Computed values

According to r²SCAN+rVV10, the (010) VK<sub>2</sub>Cl<sub>3</sub>F surface (space group Immm, #71) (12.2 Å film) (remark: not the ground state) has a net magnetic moment μ of 0.43 μB/atom. At the MACE-MPA-0+D3(BJ) (machine-learned potential) level, a thallium dopant on an indium site (Tl<sub>In</sub>) in Al<sub>4</sub>GaInSb<sub>6</sub> (space group Pm, #6) (1 in 4) shows a substitution energy E<sub>sub</sub> of 0.53 eV. According to r²SCAN+rVV10, a neutral vacancy on the potassium sublattice (V<sub>K</sub>) (site 2 of 3) in Sn<sub>2</sub>Zn<sub>2</sub>NaK<sub>3</sub> (space group Pm, #6) (32-atom cell) (remark: doubtful: the moment doesn't fit the electron count, so bands are partly filled on this k-mesh) has a net μ<sub>spin</sub> per cell of 0.750 Bohr magnetons and a largest atomic spin magnetic moment of 0.097 Bohr magnetons. According to TASK, Mg2NbSb3 (space group Cmcm) (remark: doubtful) has a 589 nm refractive index of 2.933. According to HISS, a (110) film of FeSi (about 14 Å thick, with Ru for the outermost Fe) has a DOS within ~0.2 eV of E<sub>F</sub> of 0.150 states/eV per atom. According to HSE, an iridium dopant on a rhodium site (Ir<sub>Rh</sub>) in RhCaN (space group P4<sub>2</sub>/mmc, #131) (1 in 8) has a DOS within ~0.4 eV of E<sub>F</sub> of 0.232 states/eV per atom. At the HISS level, the (10-10) InCuSc surface (space group P-62m, #189) (19.0 Å film) shows a calculated VBM–CBM gap of 0.00 eV. At the HSE level, a slab cut parallel to the (11-20) plane of CuKCl<sub>2</sub> (about 10 Å thick (on the ordered crystal's own axes), with Na for the outermost K) shows a calculated VBM–CBM gap of 4.76 eV. According to EAM (force field), Pd3Cu2 (space group P4/mmm) has a bulk modulus of 157 GPa. According to HSE, the (101) ScGe surface (space group I4<sub>1</sub>/amd, #141) (7.6 Å film) has a workfunction of 2.73 eV. According to r²SCAN, the (100) surface of In3Al2As4Sb (space group Imm2) (8.5 Å film) has an EA of 3.89 eV. According to GGA-PBEsol, Ir3Pt (space group R-3m) has a cell volume per atom of 14.3 Å^3/atom. According to vdW-DF2, a manganese dopant on a copper site (Mn<sub>Cu</sub>) (site 3 of 6) in Cu<sub>5</sub>NiPt<sub>2</sub> (space group P-4m2, #115) (10% Mn) has a DOS within ~0.4 eV of E<sub>F</sub> of 0.678 states/eV per atom, a spin polarization around the Fermi energy of -6.08 %, a net μ<sub>spin</sub> per cell of 4.593 Bohr magnetons and a largest atomic spin magnetic moment of 3.569 Bohr magnetons. According to optB88-vdW, an arsenic dopant on an antimony site (As<sub>Sb</sub>) (4-fold site) in BiAg<sub>4</sub>Sr<sub>2</sub>Sb<sub>3</sub> (space group C222, #21) (1 in 9) (remark: doubtful) has a DOS within ~0.4 eV of E<sub>F</sub> of 0.249 states/eV per atom. At the r²SCAN level, FeBa<sub>3</sub>N<sub>3</sub> (space group P6<sub>3</sub>/m, #176) shows a DOS within ~0.4 eV of E<sub>F</sub> of 0.160 states/eV per atom and a largest atomic spin magnetic moment of 1.694 Bohr magnetons. According to SevenNet-0 (machine-learned potential), a neutral manganese-on-titanium antisite defect (Mn<sub>Ti</sub>) in SnCoMnTi (space group F-43m, #216) (32-atom cell, from the pure elements) has an E<sub>form</sub> of 1.59 eV. At the AM05 level, Ga substituting for Si in ZrNi2Si2 (space group I4/mmm) (25% Ga) shows a DOS within ~0.4 eV of E<sub>F</sub> of 0.671 states/eV per atom. According to BLYP, a gold dopant on a platinum site (Au<sub>Pt</sub>) (next to 8 Pt and 4 Zn) in ZnPd<sub>2</sub>Pt<sub>5</sub> (space group I4/mmm, #139) (1 in 25) (remark: doubtful: it includes the strain energy of another functional's geometry) has a substitution energy E<sub>sub</sub> of 0.56 eV. According to SCAN, a tantalum dopant on a bismuth site (Ta<sub>Bi</sub>) in BGO (Bi<sub>4</sub>Ge<sub>3</sub>O<sub>12</sub>) (1 in 8) has a calculated energy separation between the highest filled and lowest empty states of 0.000 eV. According to HSEsol, a tin dopant on a bismuth site (Sn<sub>Bi</sub>) (9-fold site) in Bi<sub>3</sub>Sr<sub>2</sub> (space group C2/m, #12) (1 in 15) has a DOS within ~0.4 eV of E<sub>F</sub> of 0.346 states/eV per atom. At the r²SCAN level, the (010) Al<sub>2</sub>PN surface (space group Cm, #8) (15.6 Å film) shows an average nearest-neighbor distance ⟨d<sub>NN</sub>⟩ of 1.989 Å, a slab thickness between the outermost nuclei of 14.97 Å and a closest atom–atom distance of 1.790 Å. At the GW (G0W0 from r²SCAN) level, the (010) monoclinic WNiO<sub>4</sub> surface (5.6 Å film) (remark: not the ground state) shows a calculated VBM–CBM gap of 5.19 eV. As measured, bulk WNiO4 (monoclinic wolframite, P2/c) has a band gap of 3.0 eV (powder, 300 K, optical absorption). At the HSE level, the (110) surface of Mo4Rh5Zn (space group P4/mmm) (3.9 Å film) shows a workfunction of 4.47 eV. According to rVV10, a sheet of GeS (space group P3m1) (5 layers) (remark: doubtful) has a workfunction of 6.02 eV. As measured, GeS (Pnma) has a work function of 5.32 eV (photoemission).